{"compound": "cubic Lu2Ni2O7", "space_group": "#227", "method": "r2SCAN+U", "density [g/cm³]": 8.45, "energy above competing phases [meV/atom]": 33}
{"compound": "tetragonal SrSn4Te5", "space_group": "#79", "method": "HSE06", "computed band gap [eV]": 0.95}
{"compound": "orthorhombic TiTaIrPtGe2", "space_group": "#26", "method": "HSE06", "formation energy [eV/atom]": -0.75}
{"compound": "cubic Pd3USe4", "space_group": "#223", "method": "r²SCAN", "largest atomic moment [μB]": 2.52, "magnetisation [T]": 0.17, "size of the spin polarisation at Fermi level [%]": 23, "lead of parallel spins over the best other order [meV per magnetic atom]": 13}
{"compound": "rhombohedral Sc3Ti5N8", "space_group": "#166", "method": "r²SCAN", "net magnetic moment [μB/atom]": 0.00}
{"compound": "hexagonal GaAl11O17", "space_group": "#194", "method": "r²SCAN", "volume [Å³/atom]": 10.6}
{"compound": "rhombohedral MgHgO2", "space_group": "#166", "method": "r2SCAN+rVV10", "formation energy [eV/atom]": -1.75}
{"compound": "marcasite-type OsTe2", "expt.": "OsTe2 (Pa-3): volume = 21.81 Å³/atom (diffraction)", "method": "r²SCAN", "volume [Å³/atom]": 23.2}
{"compound": "AgAlSi2P4", "space_group": "Pmn21", "method": "HSE06+D3", "volume [Å³/atom]": 18.9}
{"compound": "trigonal GaGeAs2", "space_group": "#164", "method": "TASK", "computed band gap [eV]": 0.47}
{"compound": "ScNb2MoC3H", "space_group": "R3m", "system": "spin-orbit: if heavy", "method": "anisotropic Eliashberg theory in r2SCAN", "superconducting temperature by anisotropic Eliashberg theory in r2SCAN, with any correction for spin-orbit coupling [K]": 7.7}
{"compound": "CoBO3", "space_group": "R-3c", "method": "r2SCANh", "computed least direct gap [eV]": 2.66, "density [g/cm³]": 5.06, "energy above competing phases [meV/atom]": 31}
{"compound": "cubic AgIn5S8", "space_group": "#216", "method": "r²SCAN", "volume [Å³/atom]": 23.0}
{"compound": "rhombohedral NbAl6", "space_group": "#148", "method": "r²SCAN", "volume [Å³/atom]": 16.2}
{"compound": "triclinic Cs2TlNiO3", "space_group": "#2", "method": "r2SCAN+U", "density [g/cm³]": 5.83, "energy above competing phases [meV/atom]": 61}
{"compound": "rhombohedral KBaBiTeO6", "space_group": "#146", "method": "r²SCAN", "formation energy [eV/atom]": -1.82}
{"compound": "orthorhombic NaSnB6", "space_group": "#64", "method": "r²SCAN", "net magnetic moment [μB/atom]": 0.00}
{"compound": "LiMgB4", "space_group": "P6/mmm", "system": "spin-orbit: if heavy", "method": "anisotropic Eliashberg theory in r2SCAN", "superconducting temperature by anisotropic Eliashberg theory in r2SCAN, with any correction for spin-orbit coupling [K]": 37.3}
{"compound": "cubic BeTe", "space_group": "#216", "method": "HSE06", "complexity factor of the electrons in HSE06": 4.5, "electron mass in HSE06, in the lightest direction [mₑ]": 0.37, "electron mass in HSE06, in the heaviest direction [mₑ]": 0.37, "least vertical distance from the electrons' band to the next, near its edge, in HSE06 [eV]": 0.68, "assured complexity factor of the electrons in HSE06": 4.5, "assured density-of-states mass of the electrons in HSE06 [mₑ]": 1.01}
{"compound": "2H-WS2", "space_group": "P63/mmc", "system": "scheme: MBD-FI, parts: layers", "method": "the tool for HSE06 with many-body dispersion", "exfoliation energy in HSE06 without a dispersion term [meV/Å²]": -4.3}
{"compound": "LiCa2C12As", "space_group": "P-3m1", "method": "phonons alone in r2SCAN, at 300 K", "mean free path of electrons at 300 K in r2SCAN [nm]": 29.1}
{"compound": "tetragonal Ca3Y2Cu5O10", "space_group": "#123", "method": "r²SCAN", "remark": "the magnetic order is undecided", "largest atomic moment [μB]": 0.18, "magnetisation [T]": 0.00, "size of the spin polarisation at Fermi level [%]": 0.00, "lead of parallel spins over the best other order [meV per magnetic atom]": -3}
{"compound": "rhombohedral NaVO3", "space_group": "#161", "method": "r2SCAN+rVV10", "shear modulus [GPa]": 26, "Young's modulus [GPa]": 73}
{"compound": "cubic ThWN3", "space_group": "#221", "method": "r²SCAN", "computed band gap [eV]": 0.00}
{"compound": "orthorhombic CuPt3O4", "space_group": "#65", "system": "(101) facet", "method": "r2SCAN+rVV10", "work function [eV]": 5.82}
{"compound": "monoclinic CrTaO4", "space_group": "#13", "expt.": "CrTaO4 (alloy, P42/mnm): band gap = 2.82 eV (UV-vis diffuse reflectance)", "method": "r²SCAN", "computed least direct gap [eV]": 2.39, "computed band gap with spin-orbit coupling [eV]": 2.23}
{"compound": "tetragonal Zr10Rh9CuSn2Bi8", "space_group": "#81", "system": "temperature: 300", "method": "Boltzmann equation in PET-MAD, on a structure that the potential relaxed and DFT didn't", "share of the heat-carrying phonons' scattering that is by four-phonon collisions at 300 K by the Boltzmann equation in a learned potential [%]": 3.9, "free path beyond which half of the heat is carried at 300 K by the Boltzmann equation in a learned potential [nm]": 77.4, "lattice thermal conductivity along a at 300 K by the Boltzmann equation in a learned potential [W/(m K)]": 6.11, "lattice thermal conductivity along b at 300 K by the Boltzmann equation in a learned potential [W/(m K)]": 6.11, "lattice thermal conductivity along c at 300 K by the Boltzmann equation in a learned potential [W/(m K)]": 6.80}
{"compound": "MgNbB4", "space_group": "P6/mmm", "system": "spin-orbit: if heavy", "method": "isotropic Eliashberg theory in r2SCAN", "superconducting temperature by isotropic Eliashberg theory in r2SCAN, with any correction for spin-orbit coupling [K]": 5.8}
{"compound": "MgMnO2", "space_group": "R-3m", "method": "r2SCAN+U", "bulk modulus [GPa]": 163}
{"compound": "NiAs-type MgS", "expt.": "MgS (Fm-3m): bulk modulus = 78.9 GPa", "method": "r2SCAN+rVV10", "bulk modulus [GPa]": 81}
{"compound": "half-Heusler MgAuSn", "method": "PBEsol", "shear modulus [GPa]": 31, "Young's modulus [GPa]": 81}
{"compound": "orthorhombic Ba2CaBi2", "space_group": "#62", "system": "temperature: 300", "method": "r2SCAN+rVV10", "lattice thermal conductivity in its best direction at 300 K by the Boltzmann equation in r2SCAN [W/(m K)]": 0.55, "mean lattice thermal conductivity with one isotope of each element at 300 K by the Boltzmann equation in r2SCAN [W/(m K)]": 0.44, "share of the heat-carrying phonons' scattering that is by four-phonon collisions at 300 K by the Boltzmann equation in r2SCAN [%]": 15.0, "free path beyond which half of the heat is carried at 300 K by the Boltzmann equation in r2SCAN [nm]": 8.7, "lattice thermal conductivity along a at 300 K by the Boltzmann equation in r2SCAN [W/(m K)]": 0.33, "lattice thermal conductivity along b at 300 K by the Boltzmann equation in r2SCAN [W/(m K)]": 0.55}